Computed values

1. NbPd6Cu (Amm2): r²SCAN volume 15 Å³ per atom
2. LaAu4In3 (No. 123): r²SCAN volume 24 Å³ per atom
3. NaAlCr2O8 (No. 12): HSE06 volume 13 Å³ per atom
4. CsK2AsO4 (No. 121): MACE-MPA-0 (machine-learned potential) volume 21 Å³ per atom
5. C4H9NO4Se (No. 7), (001)-plane biaxial strain: -0.8%: r2SCAN+D3(BJ) volume 10 Å³ per atom
6. α-tetrathiafulvalene (C6H4S4) (P21/c), at 1 GPa: PET-MAD-S 1.6+D3(BJ) (machine-learned potential) volume 12 Å³ per atom [measured: C6H4S4 (P21/c) at ambient pressure: volume = 14.38 Å³/atom (290 K, diffraction)]
7. SrMg3PbN4 (Cm): PET-OMat-S (machine-learned potential) volume 15 Å³ per atom
8. carbon ditelluride (CTe2) (No. 62): r2SCAN+D3(BJ) volume 35 Å³ per atom
9. Ga3InAlN5 (No. 160): PET-OMat-S (machine-learned potential) volume 10 Å³ per atom
10. 6R-tantalum diselenide (No. 160), external pressure of 1.5 GPa: r2SCAN+D3(BJ) volume 21 Å³ per atom [measured: TaSe2 (P63/mmc) at ambient pressure: volume = 21.67 Å³/atom (diffraction)]
11. NbPt4Se8Te2 (No. 156): rVV10 volume 23 Å³ per atom
12. ZnSnP14 (Pnma), -1.5% uniaxial strain along [010]: HSE06 volume 21 Å³ per atom
13. C18H12N4 (No. 2), (001)-plane biaxial strain: -1.5%: rVV10 volume 10 Å³ per atom [measured: unstrained C18H12N4 (P-1): volume = 11.19 Å³/atom (295 K, diffraction)]
14. TaB (Cmcm): PBEsol volume 11 Å³ per atom [measured: volume = 11.21 Å³/atom (diffraction)]
15. Hf2Ru3Ni4 (No. 12): PET-OMat-S (machine-learned potential) volume 14 Å³ per atom
16. RuTi2O6 (No. 149), (0001)-plane biaxial strain: -1.5%: PET-OMat-S (machine-learned potential) volume 10 Å³ per atom
17. C10H10AgN2S8 (P-1): rVV10 volume 13 Å³ per atom
18. YAgAl (No. 12): HSE12s volume 22 Å³ per atom
19. AgPSe (No. 62): r²SCAN volume 23 Å³ per atom
20. TaRu8 (I4/mmm), +1% uniaxial strain along [001]: GFN1-xTB (tight binding) volume 14 Å³ per atom
21. silver indium sulfide (AgInS2) (No. 166): r²SCAN volume 20 Å³ per atom [measured: volume = 19.76 Å³/atom (diffraction)]
22. Nb2MoIr3Co6 (Pmmm): r²SCAN (remark: doubtful) volume 13 Å³ per atom
23. Ca2CdPBi (Cmc21), -0.75% uniaxial strain along [100]: r²SCAN volume 27 Å³ per atom
24. calcium selenite (CaSeO3) (No. 14), (010)-plane biaxial strain: +0.75%: MACE-MPA-0 (machine-learned potential) volume 15 Å³ per atom